Ba2Au6AgZn (C2/m, #12), (010)-oriented surface, film 10.3 angstroms in thickness
functional: LDA
surface energy σ: 0.98 J/m^2

AgCu8Se6 (R-3, #148), I(Se) center, substitution level 1/12
functional: HSE
average DOS within approximately ±0.4 eV of the Fermi level: 0.352 states/eV per atom

Ba4Ru4AsP3F4 (I4mm, #107)
functional: GGA-PBEsol
enthalpy of formation: -1.99 eV/atom

layered LiMoO2 (R-3m, #166), (10-10)-oriented surface, film 8.0 angstroms in thickness
functional: GGA-PBEsol
remark: doubtful: the cells may differ in a second way, such as a distortion that only some of them made, so their differences needn't come from the stated change
average DOS within approximately ±0.2 eV of the Fermi level: 0.354 states/eV per atom

CaCu3O4 (Cmmm)
functional: MACE-MPA-0 (machine-learned potential)
enthalpy of formation: -1.26 eV/atom

NH4At (P-43m), P substituting for N, 1 in 8
functional: HSE
computed largest Eg near the Fermi energy: 3.379 eV
computed HOMO-LUMO energy gap ΔEHL: 3.379 eV

9R lithium metal (R-3m, #166), (0001)-oriented surface, film 7.4 angstroms in thickness
functional: vdW-DF
computed band gap Eg: 0.00 eV
observed: bulk Li (R-3m): band gap = 0 eV (a metal, no gap)

wolframite nickel(II) tungstate, C(O) center (next to 2 Ni and 1 W), substitution level 1/16
functional: r²SCAN+rVV10
remark: not the ground state
computed largest Eg near the Fermi energy: 0.419 eV
computed HOMO-LUMO energy gap ΔEHL: 0.419 eV
observed: NiWO4 (P2/c): optical gap = 3.0 eV (from a Tauc plot that assumes an indirect gap, at room temperature, by optical absorption, on a platelet of compacted powder)

CrCuAl2 (P4/mmm), neutral Cu-on-Al antisite, 32-atom cell
functional: optB88-vdW
average DOS within approximately ±0.4 eV of the Fermi level: 0.574 states/eV per atom
spin polarization around the Fermi energy: -3.37 %
total spin moment per cell: 12.71 μB
largest single-site spin moment (m_max): 1.684 μB

Sc2In3 (P4/m, #83), neutral In(Sc) center, 30-atom simulation cell, Sc-rich chemical potentials
functional: HSE
remark: doubtful: it includes the strain energy of another functional's geometry
formation energy E_f: 2.18 eV

Sc4Cu2GaAl (R-3m), neutral Al vacancy, 32-atom cell, from the pure elements
functional: r²SCAN
formation energy E_f: 1.99 eV

BaCu2Al3 (P6/mmm, #191), neutral V(Cu) center, 36-atom supercell
functional: r²SCAN
average DOS within approximately ±0.4 eV of the Fermi level: 0.372 states/eV per atom